When rutile iron(II) fluoride (No. 136) (with the lattice vectors of CoF2) is calculated with PBE, the maximum spin magnetic moment on a single atom is 3.582 μB. In the lab, unstrained FeF2 (rutile, P42/mnm) shows an ordered moment of 4.05 μB (powder, for Fe, neutron diffraction).

When CoKO2 (No. 67) ((001) in-plane biaxial strain of +2%) is calculated with LDA, the unit-cell parameter a is 5.319 angstrom, the length of lattice vector b is 5.322 angstrom, the length of lattice vector c is 7.604 angstrom, the theoretical density is 4.013 g/cc, the average nearest-neighbour interatomic distance is 2.018 angstrom and the minimum first-shell coordination distance d_min of O is 1.722 angstrom. Experiment gives unstrained CoKO2 (tetragonal, P4/nmm) a density of 3.65 g/cm³ (powder, directly measured, not X-ray density).

We ran SevenNet-0 (machine-learned potential) on C3Nb2Ta (No. 12) (C2/m-ordered, unlike-pair fraction 44%) and found that its volume per atom is 11.4 Å³ per atom.

When GeSi2 (No. 119) (under uniaxial strain of -2% in the [001] direction) is calculated with Tersoff (force field), the lowest zone-center optical phonon frequency (negative if imaginary) is 148.2 cm-1.

We ran EAM (force field) on AlWMo2 (P2/m) (-1.6% biaxial strain in the (100) plane) and found that its volume per atom is 16.1 Å³ per atom.

We ran PBEsol on SrYMg4 (P63mc) and found that its formation energy is -0.05 eV per atom.

When ζ′-Ag2Ga is calculated with rSCAN, the formation energy is -0.02 eV per atom.

We ran revTPSS on vanadium dioxide (No. 26) ((001) in-plane biaxial strain of +1.5%) (remark: not the ground state) and found that its net spin moment is 0.00 Bohr magnetons per atom.

When NbRu2Ta (No. 123) ((001) in-plane biaxial strain of -3.6%) is calculated with AM05, the volume per atom is 15.0 Å³ per atom.

When CoNi3Pd2 (No. 38) is calculated with r2SCAN, the theoretical bandgap is 0.00 eV.

When Ni7Si4 (No. 187) ((0001) in-plane biaxial strain of +0.5%) is calculated with r2SCAN, the theoretical bandgap is 0.00 eV.

We ran PBE on CoIrRu2 (No. 156) ((0001) in-plane biaxial strain of +1%) and found that its unit-cell parameter a is 2.732 angstrom, its length of lattice vector c is 25.19 angstrom, its theoretical density is 13.87 g/cc, its average nearest-neighbour interatomic distance is 2.600 angstrom, its minimum first-shell coordination distance d_min of Ru is 2.562 angstrom and its first-shell Ru bond distance (max.) is 2.732 angstrom.

When CrN2Ta (No. 164) is calculated with PBEsol, the density of electronic states g(E) within roughly 0.2 eV on either side of the Fermi level is 0.597 states/eV per atom, the mean Fermi velocity ⟨v_F⟩ is 3.662 10⁵ m/s and the maximum spin magnetic moment on a single atom is 0.000 μB.

We ran r2SCAN on AlGaSb2 (No. 156) and found that its lowest zone-center optical phonon frequency (negative if imaginary) is 47.07 cm-1.

We ran HSE06 on Cd2SSe (No. 115) and found that its theoretical bandgap is 1.68 eV.

We ran PBE on 1:2 ordered perovskite barium magnesium niobate and found that its volume per atom is 14.0 Å³ per atom. Experiment gives Ba3MgNb2O9 (P-3m1) a volume of 13.65 Å³/atom (diffraction).

We ran PBE on NiGeSTe (R3m) and found that its density of electronic states g(E) within roughly 0.2 eV on either side of the Fermi level is 0.626 states/eV per atom and its mean Fermi velocity ⟨v_F⟩ is 6.417 10⁵ m/s.

We ran LDA on Ge3O8Zn5 (No. 8) and found that its volume per atom is 12.1 Å³ per atom.

We ran MACE-MPA-0 (machine-learned potential) on Ni2In-type Cu2In and found that its formation energy is 0.10 eV per atom. In the lab, Cu2In (P63/mmc) shows a formation enthalpy of -24 kJ/mol (η).

When antifluorite potassium selenide is calculated with PBE, the theoretical E_g (direct) is 2.216 eV.

We ran PBEsol on GeSc3Sn (No. 221) and found that its formation energy is -0.44 eV per atom.

We ran PET-MAD-S 1.6+D3(BJ) (machine-learned potential) on CdZnS2 (P-4m2) and found that its formation energy is -0.94 eV per atom.

When AsBrInTl (No. 69) ((100) in-plane biaxial strain of -1%) is calculated with PBEsol, the density of states at the Fermi energy is 0.255 states/eV per atom, the elastic strain energy is 0.969 meV/atom and the average in-plane stress (σ_xx + σ_yy)/2 (tensile > 0) is -0.379 GPa.

When tungsten triselenide (No. 14) is calculated with PBE, the theoretical density is 5.203 g/cc, the average nearest-neighbour interatomic distance is 2.367 angstrom, the unit-cell parameter a is 8.128 angstrom, the length of lattice vector b is 8.797 angstrom, the length of lattice vector c is 8.805 angstrom and the cell angle beta (conventional cell) is 121.4 degrees.